DFT results

compound  space group  method  volume per atom [Å3/atom]  lab value
TiNb4In  C2/m  r²SCAN  18.4  -
MgZnTe2  P-4m2  r²SCAN+rVV10  30.7  -
SrCaNi(PO4)2  P-1  r²SCAN+U  12.5  -
ZrSi2O6  C2/c  r²SCAN  13.3  -
NaInGeSe4  I-4  r²SCAN+rVV10  27.5  -
Ca3Pr3Si4  Amm2  r²SCAN  26.6  -
Ir4Cu2B3  Amm2  r²SCAN  11.2  -
SrTiGeO5  P2_1/c  r²SCAN  12.8  volume 12.75 Å³/atom (diffraction)
Sr2LaBeO5  Pnma  r²SCAN+rVV10  13.2  -
ordered CdSe0.75S0.25  Pmn2_1  r²SCAN+rVV10  27.5  -
Na2HgI4  I-42m  r²SCAN+rVV10  40.1  -
Sr3Pd2Au9  Immm  r²SCAN  21.7  -
AuTl2Bi  Cmcm  vdW-DF-cx  27.9  -
Fe14CoAl  Cmmm  r²SCAN  11.7  -
ilmenite-type cadmium metastannate  -  rev-vdW-DF2  13.2  -
Tb2IrZn  P2_1/m  r²SCAN  22.2  -
Ni11V6O26  P-1  r²SCAN+U  10.5  -
KTl2MoF6  Fm-3m  r²SCAN+U  18.6  volume 18.09 Å³/atom (diffraction)
MoTe2O7  P2_1/c  r²SCAN+rVV10  14.3  volume 14.51 Å³/atom (diffraction)
wurtzite-derived Mg2SbN3  -  HSE  13.4  -
α-bismuth trioxide  -  HSE  17.1  volume 16.47 Å³/atom (diffraction)
Ti9SnO20  C2/m  HSE  10.5  -
SrRh2Ga5  Immm  r²SCAN  18.5  -
Zr2NiP  P21/m  r²SCAN  16.7  -